DFT results

crystal	symmetry	case	theory	remark	result	observed
covellite CuS	-	-	DFT-r2SCAN	-	a 3.771 angstrom; unit-cell edge length c 16.340 angstrom	a = 3.792, c = 16.34 Å (covellite, 298 K, X-ray diffraction)
scheelite-type SrMoO₄	-	-	PBE+U	the highest polar mode's	ω_TO(Γ) 786 cm⁻¹	-
zincblende GaP	F4̄3m	-	PBE0	of the electrons alone, at long wavelengths	refr. index 2.96; optical birefringence 0.000	refractive index 3.45 (zincblende, 298 K)
Ti₃GeC₂	P6₃/mmc	-	vdW-DF-cx	-	a 3.073 angstrom; unit-cell edge length c 17.713 angstrom	a = 3.07, c = 17.76 Å
zircon-type YbVO₄	-	-	vdW-DF3-opt2	-	formation enthalpy -2.9 eV per atom	-
Zn3As2	P42/nmc	-	DFT-HSE06	-	a 8.391 angstrom; unit-cell edge length c 11.805 angstrom	a = 8.32, c = 11.76 Å (Zn3P2 type)
TlPbI₃	Cmcm	-	OFR2	-	theoretical direct gap E_g^dir 2.24 eV	band gap 2.3 eV
BaTiSi3O9	P-6c2	-	r2SCAN+D3	-	a 6.632 angstrom; unit-cell edge length c 9.775 angstrom	a = 6.6, c = 9.71 Å (benitoite)
VMoO₅	P4/n	-	BLYP	in its own antiferromagnetic order	net magnetic moment μ 0.0 Bohr magnetons per atom	-
K₂Hg(CN)₄	Fd3̄m	-	DFT-HSE06	-	theoretical bandgap energy 7.5 eV	-
V2AlC MAX phase	P63/mmc	-	PBE+D3	-	incompressibility 189 GPa	bulk modulus 152 GPa (sound velocities)
CrB-type YSi	-	-	RPBE	-	a 4.311 angstrom; lattice parameter b 10.638 angstrom; unit-cell edge length c 3.867 angstrom	a = 4.25 Å (on the paper's own axes)
rutile MgF2	P42/mnm	-	r2SCAN+D3	-	static k value 5	static permittivity 5.5
L21 Co₂VGa	-	-	r2SCAN+D3	-	formation enthalpy -0.3 eV per atom	formation enthalpy -113.6 kJ/mol (powder, 298 K, high-temperature direct synthesis calorimetry)
long-period superstructure epsilon-Cu₃Sn	-	-	PBE+D3	-	formation enthalpy 0.0 eV per atom	Cu3Sn (ε): formation enthalpy -31 kJ/mol (298 K)
hcp Cd	P6₃/mmc	-	DFT (LDA)	-	C33 64.7 GPa; C44 22.1 GPa; C66 39.9 GPa	C33 51.3 GPa (hexagonal, single crystal, 293 K, ultrasonic), C44 18.5 GPa (hcp, single crystal), C66 38 GPa (single crystal)
rocksalt YbS	-	-	DFT-PBE	-	cell volume per atom 22 Å³/atom	volume 22.87 Å³/atom (diffraction)
Nb4AlC3	P63/mmc	-	HSEsol	-	incompressibility 246 GPa	-
vacancy-ordered double perovskite Rb₂TeBr₆	Fm3̄m	structure from r2SCAN with the rVV10 vdW correction	HSE06 with spin-orbit coupling	-	theoretical direct gap E_g^dir 2.64 eV	-
sulvanite Cu3NbS4	P-43m	-	vdW-DF2	-	theoretical direct gap E_g^dir 1.96 eV	-
HfMo2	Fd-3m	-	revTPSS	-	net magnetic moment μ 0.0 Bohr magnetons per atom	-
Mg₇Si₄O₁₄(OH)₂	C2	-	r2SCAN0	-	cell volume per atom 9 Å³/atom	Mg7Si4O14(OH)2 (Pmma): volume 9.28 Å³/atom (diffraction)
CsCl-type RhGa	-	-	MACE-MPA-0 (a learned potential that was trained on PBE), at its own relaxed structure and not DFT's	-	cell volume per atom 14 Å³/atom	volume 13.55 Å³/atom (diffraction)
rhombohedral Bi2Se3	R-3m	-	r2SCANh	-	cell volume per atom 30 Å³/atom	volume 28.38 Å³/atom (diffraction)
hexagonal HoMnO₃	P6₃cm	-	B3LYP	-	formation enthalpy -3.1 eV per atom	-
zincblende CuCl	F4̄3m	-	optB88-vdW	-	cell volume per atom 20 Å³/atom	volume 19.90 Å³/atom (diffraction)
γ(H)-Bi₂MoO₆	-	-	PBE+U	of the electrons alone, at long wavelengths	refr. index 2.32; optical birefringence 0.0286	-
C15 YbAl₂	-	-	DFT-PBEsol	-	a 7.788 angstrom	a = 7.884 Å (powder XRD)
Ti₂InC	P6₃/mmc	-	HSEsol	-	a 3.092 angstrom; unit-cell edge length c 14.002 angstrom	a = 3.13, c = 14.06 Å (MAX phase)
BaZnF4	Cmc21	on the r2SCAN+rVV10 structure	DFT-r2SCAN	of the electrons alone, at long wavelengths	refr. index 1.56; optical birefringence 0.0304	refractive index 1.5215 (single crystal, greatest principal value, along c axis (A21am setting))
NaV2O4	C2/c	-	BLYP	-	net magnetic moment μ 0.4 Bohr magnetons per atom	-
rock-salt LaS	Fm-3m	-	RPBE	the same as without the splitting, since it is a metal in RPBE	highest Γ phonon frequency (with NAC) 241 cm⁻¹	-